[LDA] AlB2-type chromium diboride, biaxially strained by +3% in the (0001) plane: density of states within about 0.2 eV of the Fermi energy = 0.792 states/eV per atom, average vF = 2.930 10⁵ m/s, largest local spin magnetic moment μ_spin = 0.000 μB, E(ε) − E(0) = 23.50 meV/atom, mean in-plane stress (negative in compression) = 18.12 GPa [measured: CrB2 (P6/mmm): ordered moment = 0.5 μB (for Cr, in a cycloidal order, by neutron scattering, on a very thin sample)]
[LDA] Sr-Ca-Al compound Sr2CaAl7 (P-4m2) (remark: doubtful): density of states within about 0.2 eV of the Fermi energy = 0.374 states/eV per atom
[r2SCAN+rVV10] PtTaS2Se2 (P2/m), at p = 2 GPa: density of states within about 0.2 eV of the Fermi energy = 0.523 states/eV per atom
[MS0] V6C3N (R3): density of states within about 0.2 eV of the Fermi energy = 0.609 states/eV per atom
[r2SCAN+SOC] Au2Rh2Ca4CN (I4/mmm): density of states within about 0.2 eV of the Fermi energy = 0.269 states/eV per atom
[sX-LDA] TiTaNb (P3m1): density of states within about 0.2 eV of the Fermi energy = 1.151 states/eV per atom, average vF = 3.438 10⁵ m/s
[r2SCAN-L] V-Ga compound V2Ga3 (P-1): density of states within about 0.2 eV of the Fermi energy = 0.430 states/eV per atom
[OFR2] InHfTi2N4 (indium hafnium titanium nitride) (P2/m): density of states within about 0.2 eV of the Fermi energy = 0.485 states/eV per atom
[r²SCAN] Mn-Co compound MnCo (Pm-3m), +4.5% strain applied along the [001] axis: density of states within about 0.2 eV of the Fermi energy = 0.778 states/eV per atom, average vF = 3.475 10⁵ m/s, spin polarisation near the Fermi level = 84.99 %, largest local spin magnetic moment μ_spin = 3.019 μB, E(ε) − E(0) = 16.59 meV/atom, longitudinal stress in uniaxial tension (+) or compression (−) = 8.823 GPa
[mBEEF] Hf-Ru-Rh compound Hf3RuRh2 (P4/mmm), at p = 4 GPa: density of states within about 0.2 eV of the Fermi energy = 0.702 states/eV per atom
[HISS] Fe-Co-Pt compound FeCo4Pt (P6/mmm), shear strain of +1.5% between the [0001] and [11-20] directions: density of states within about 0.2 eV of the Fermi energy = 0.257 states/eV per atom, spin polarisation near the Fermi level = -21.33 %, largest local spin magnetic moment μ_spin = 3.370 μB
[rSCAN] β-molybdenum monoboride (Cmcm), biaxially strained by -0.5% in the (100) plane: density of states within about 0.2 eV of the Fermi energy = 0.430 states/eV per atom, average vF = 5.922 10⁵ m/s
[optPBE-vdW] Ni-Au-Sn compound NiAu2Sn4 (R-3m): density of states within about 0.2 eV of the Fermi energy = 0.456 states/eV per atom
[LDA] Ta2NbSiC4 (P3m1): density of states within about 0.2 eV of the Fermi energy = 0.379 states/eV per atom
[r²SCAN] GaHfZr2N4 (gallium hafnium zirconium nitride) (P2/m), constrained to the ScHfZr2N4 lattice: density of states within about 0.2 eV of the Fermi energy = 0.326 states/eV per atom, arithmetic mean of the Voigt and Reuss shear moduli = 107.7 GPa, Young's modulus E in the Hill approximation = 276.7 GPa, ν_VRH = 0.285, vL (polycrystal) = 6.452 km s⁻¹, speed of sound (shear waves, polycrystal) = 3.539 km s⁻¹
[PBEsol] Ir-Pt compound Ir5Pt (P4/mmm): density of states within about 0.2 eV of the Fermi energy = 1.003 states/eV per atom
[PBEsol] full-Heusler Co2FeGe, biaxially strained by -2% in the (110) plane (remark: doubtful: the average over energy may be far from the value at the Fermi level itself, and can even change the other way): density of states within about 0.2 eV of the Fermi energy = 1.099 states/eV per atom
[rVV10] nickel ditelluride (Cmcm): density of states within about 0.2 eV of the Fermi energy = 0.575 states/eV per atom, relative energy E_rel (reference: R-3m structure) = 7.35 meV/atom
[r²SCAN] Sr-Zn-Ga-Pb compound Sr2Zn3Ga4Pb (P-4m2), +1.6% strain applied along the [110] axis: density of states within about 0.2 eV of the Fermi energy = 0.325 states/eV per atom, E(ε) − E(0) = 1.066 meV/atom, longitudinal stress in uniaxial tension (+) or compression (−) = 1.200 GPa
[r²SCAN] Mn-Fe-Pt-Ni compound MnFe3PtNi3 (Imm2), biaxially strained by -0.5% in the (001) plane: density of states within about 0.2 eV of the Fermi energy = 0.610 states/eV per atom, spin polarisation near the Fermi level = -56.19 %, largest local spin magnetic moment μ_spin = 3.677 μB, E(ε) − E(0) = 0.443 meV/atom, mean in-plane stress (negative in compression) = -1.079 GPa
[r²SCAN] BaMgNi5P2 (barium magnesium nickel phosphide) (P4/mmm): density of states within about 0.2 eV of the Fermi energy = 0.625 states/eV per atom
[r²SCAN] ordered LuSe0.25S0.75 (Cmmm), constrained to the Sc4SeS3 lattice: density of states within about 0.2 eV of the Fermi energy = 0.311 states/eV per atom
[PBEsol] IrRhSi2 (iridium rhodium silicide) (P21/m), biaxially strained by -0.5% in the (010) plane (remark: doubtful: the average over energy may be far from the value at the Fermi level itself, and can even change the other way): density of states within about 0.2 eV of the Fermi energy = 0.350 states/eV per atom
[r²SCAN] RbPrSe2 (rubidium praseodymium selenide) (R-3m), at p = 1 GPa (remark: doubtful): density of states within about 0.2 eV of the Fermi energy = 0.752 states/eV per atom